DFT results

With r2SCAN meta-GGA, we obtain for Li1 O2 Pr1 (P4/mmm) (remark: 4f moments left out) a magnetization M of 0.0 μB per atom.
With r2SCAN meta-GGA, we obtain for FeB-type HfSi (Pnma) a volume per atom of 17 Å^3/atom. As measured, it has a volume of 16.97 Å³/atom (diffraction).
Calculations on As2 O3 (Fmm2) with r2SCAN+D4 yield a volume per atom of 19 Å^3/atom. Measurements on As2 O3 (P21/c) find a volume of 15.41 Å³/atom (diffraction).
Calculations on Al1 Er3 Ni3 Si2 (Amm2) with r2SCAN meta-GGA yield a volume per atom of 17 Å^3/atom.